| Crystal | Symmetry | Case | observed | Functional | Remark | Result |
|---|---|---|---|---|---|---|
| tetragonal La₂Ir₃PdSi₄ | P-4m2, tetragonal | - | - | HSEsol | - | theoretical energy gap 0.00 eV |
| trigonal La₃YLu₂O₉ | P3m1, trigonal | - | - | MACE-MPA-0 (machine-learned potential) | without LO-TO splitting | highest phonon wavenumber at q = 0 (without LO–TO splitting) 548 1/cm |
| orthorhombic Rb₄F₃Br | Pmmm, orthorhombic | - | - | r²SCAN | - | volume per atom 27.8 Å3/atom |
| trigonal InGeP | P3m1, trigonal | -0.75% (0001) biaxial strain | - | PET-OMat-S (machine-learned potential) | - | volume per atom 25.4 Å3/atom |
| C6H16ClN | P31c | at 2 GPa | C6H16ClN (P31c) at ambient pressure: a = 8.254, c = 6.996 Å (120 K, diffraction) | r2SCAN+D3(BJ) | - | unit-cell parameter a 7.894 angstrom; lattice constant c 6.631 angstrom; volumetric mass density 1.278 g/cc; mean nearest-neighbor separation 1.122 angstrom; minimum first-shell coordination distance d_min of Cl 1.961 angstrom; maximum first-shell bond length around chlorine 1.961 angstrom |
| triclinic C₁₁H₁₂FAtN₄O₃ | P1, triclinic | - | - | rVV10 | doubtful: the cell isn't fully relaxed | formation energy from the elements -0.29 eV per atom |
| SrMgAl4 | F-43m | - | - | MACE-MPA-0 (machine-learned potential) | - | volume per atom 21.3 Å3/atom |
| monoclinic BaAl₄O₇ | C2/c, monoclinic | - | - | MACE-MPA-0 (machine-learned potential) | - | volume per atom 14.3 Å3/atom |
| infinite-layer SrCuO₂ | - | at 4 gigapascals | - | HSE12s+SOC | - | volume per atom 12.6 Å3/atom |
| triclinic Y₄N₂STeSe | P-1, triclinic | ordered P-1 structure with 60% unlike-atom pairs | - | DFT-LDA | doubtful: it includes the strain energy of another functional's geometry | formation energy from the elements -2.10 eV per atom |
| tetragonal LuAsSb | P4/nmm, tetragonal | using the CeAsSb cell parameters | - | HSE12s+SOC | - | theoretical energy gap 0.00 eV |
| rhombohedral vanadium monoxide | R-3m, rhombohedral | initialized in the R-3m phase | - | N12 | - | density of states N(E) averaged over approximately EF ± 0.4 eV 0.704 states/eV per atom |
| monoclinic MgTiGe₂O₇ | C2, monoclinic | - | - | HSE | - | mean bond length between the Mg site and its 4 nearest neighbours 2.021 angstrom |
| Al3B4N6As | R3m | - | - | r²SCAN | - | unit-cell parameter a 2.929 angstrom; lattice constant c 50.73 angstrom; volumetric mass density 3.743 g/cc; mean nearest-neighbor separation 1.659 angstrom; minimum first-shell coordination distance d_min of As 1.937 angstrom |
| orthorhombic Cu₂CdSiTe₄ | Aem2, orthorhombic | - | - | GGA-PBEsol | - | volume per atom 27.4 Å3/atom |
| orthorhombic ordered Ba₀.₅Ca₀.₅TiO₃ | Pmm2, orthorhombic | -2.4% (100) biaxial strain | - | HSE | - | maximum first-shell bond length around calcium 2.850 angstrom |
| orthorhombic La₄AsPTe₂ | Pmm2, orthorhombic | -3% (001) biaxial strain | - | r²SCAN | - | unit-cell parameter a 4.264 angstrom; unit-cell edge length b 6.130 angstrom; lattice constant c 9.298 angstrom; volumetric mass density 6.263 g/cc; mean nearest-neighbor separation 2.998 angstrom; minimum first-shell coordination distance d_min of As 2.975 angstrom |
| orthorhombic ordered CuIn₀.₂₅Ga₀.₂₅Al₀.₅S₂ | Amm2, orthorhombic | +2% strain applied along the [100] axis | - | GGA-PBEsol | - | hole conductivity effective mass (directional harmonic mean) 0.412 mₑ; strain-induced change in total energy 2.149 meV per atom; uniaxial stress (+ tensile, − compressive) 1.911 GPa |
| trigonal YScAu₂Si₂ | P3m1, trigonal | - | - | GGA-PBEsol | - | volume per atom 18.5 Å3/atom |
| triclinic C₁₀H₃₄N₄Na₂O₂₂P₄ | P-1, triclinic | - | - | HSE06+D3 | doubtful: the cell isn't fully relaxed | theoretical Eg (direct) 5.702 eV; hole conductivity effective mass (directional harmonic mean) 5.579 mₑ |
| monoclinic W₃Ta₂NbAl₂ | Pm, monoclinic | - | - | DFT-LDA | - | theoretical energy gap 0.00 eV |
| hexagonal FeCo₆Ge | P-6m2, hexagonal | - | - | HISS | doubtful: the run may have ended in a false, metastable or unconverged electronic or spin state | density of states N(E) averaged over approximately EF ± 0.2 eV 0.125 states/eV per atom; spin polarization around the Fermi energy 34.26 %; largest local magnetic moment (spin contribution) 3.271 Bohr magnetons |
| trigonal ordered PbHg₂S₀.₅Se₂.₅ | P3m1, trigonal | - | - | PET-MAD-S 1.6+D3(BJ) (machine-learned potential) | - | formation energy from the elements -0.30 eV per atom |
| cubic AgGa | Pm-3m, cubic | - | - | rev-vdW-DF2 | - | density of states N(E) averaged over approximately EF ± 0.2 eV 0.373 states/eV per atom; Fermi-surface average of vF 11.25 10⁵ m/s |